Simulation summary

Q: What does HSE06 give for Sn6SSe2Te3 [C2, No. 5] (at the lattice parameters of Pb6SSe2Te3)?
A: The theoretical smallest direct gap is 0.445 eV.

Q: What does r²SCAN give for Sn2ZrTiO6 [Pmm2, No. 25] (uniaxial [010] strain of +3%)?
A: The longest distance from O to its first shell of neighbours is 2.168 Å and the mean transverse strain is -1.203 %.

Q: What does r²SCAN give for ZrN [P63/mmc, No. 194]?
A: The volume is 13 Å³ per atom.
Experiment gives ZrN (Fm-3m) a volume of 11.99 Å³/atom (diffraction).

Task: estimate the PET-OMat-S (machine-learned potential) result for MgCuSe2 [Pmn21] (remark: without LO-TO splitting).
Answer: highest zone-center phonon frequency 276 cm⁻¹

Q: What does LDA give for CdMgW2O8 [P2, No. 3] (remark: doubtful)?
A: The hole mass (harmonic mean over directions) is 1.991 m_e.

Task: estimate the PW91+U result for MnCr2S4 [C2/m].
Answer: largest spin moment on one atom 4.341 μB
In the lab, MnCr2S4 (Fd-3m) shows an ordered moment of 4.7 μB (powder, for Mn, 4.2 K, neutron diffraction).

Q: What does PBE0 give for Al3P2As [P3m1, No. 156] (uniaxial [0001] strain of +1.5%)?
A: The theoretical band gap is 2.7 eV.

Task: estimate the PBEsol result for Sr2TiSnO6 [P4/mmm] (+4.5% shear strain between [110] and [001]).
Answer: energy relative to the unstrained cell 8.040 meV/atom and shear stress 4.507 GPa

Q: What does PBE+U give for Mn5SbCo2O12 [C2/m, No. 12]?
A: The largest spin moment on one atom is 4.000 μB.

Task: estimate the r²SCAN result for MgGeN2 [R3m] (+0.8% biaxial strain in the (0001) plane) (remark: without LO-TO splitting).
Answer: highest zone-center phonon frequency 829 cm⁻¹

Q: What does PBEsol give for Cu4NH [P-43m, No. 215] (biaxial ε∥ = +2.4%, (001) plane)?
A: The volume is 11 Å³ per atom.

Task: estimate the r2SCAN+rVV10 result for a nanosheet of ordered GeSe0.5Te0.5 (uniaxial strain εyy = -2%, y in-plane and ⊥ shortest lattice vector).
Answer: ionization potential 4.3 eV